Q: What does HSE06 give for Ni₄Rh (space group I4/m)?
A: The average DOS within approximately ±0.2 eV of the Fermi level is 0.372 states/eV per atom, the spin polarization ratio near the Fermi energy is -35.52 % and the largest on-site spin moment is 0.973 Bohr magnetons.

Task: estimate the r²SCAN result for HfZr4Ag (space group P4/mmm).
Answer: cell volume per atom 22.1 Å^3/atom

Q: What does HSE06 give for VTiTa₃C₅ (space group I4mm) (remark: doubtful: it includes the strain energy of another functional's geometry)?
A: The enthalpy of formation is -0.76 eV per atom.

Task: estimate the GLLB-SC result for SrTe (space group P63/mmc).
Answer: theoretical direct band gap 4.024 eV
In experiments on SrTe (Fm-3m), the smallest direct gap is 3.6 eV (optical spectroscopy).

Task: estimate the HSE06 result for W at the Zr position (W(Zr)) in CoTi₄Zr (space group P4/mmm) (sublattice concentration 1/4) (remark: doubtful).
Answer: substitutional energy 0.66 eV

Task: estimate the HSE06 result for AlOsMoLi (space group F4̄3m).
Answer: average DOS within approximately ±0.4 eV of the Fermi level 0.100 states/eV per atom

Task: estimate the r²SCAN result for neutral As on the In site (As(In)) (next to 3 As and 1 P) in In₃P₂As (space group P6₃mc) (36-atom host supercell).
Answer: net μ_spin per cell 0.000 Bohr magnetons and largest on-site spin moment 0.000 Bohr magnetons

Task: estimate the HSE06 result for Ga at the Sn position (Ga(Sn)) in SnPt₂Si₂ (space group P6₃/mmc) (sublattice concentration 1/8).
Answer: average DOS within approximately ±0.4 eV of the Fermi level 0.248 states/eV per atom